Computed values

crystal, symmetry, case, method, remark, highest zone-center phonon frequency [cm⁻¹], lab value
cubic BAs, F-43m, -2.25% uniaxial strain along [110], GGA-PBEsol, without LO-TO splitting, 712, "unstrained BAs (zinc blende, F-43m): highest zone-centre phonon 698 cm⁻¹ (single crystal, 294 K, Raman spectroscopy)"
beta-NaN₃, -, started as R-3m, GGA-PBEsol, without LO-TO splitting, 2213, -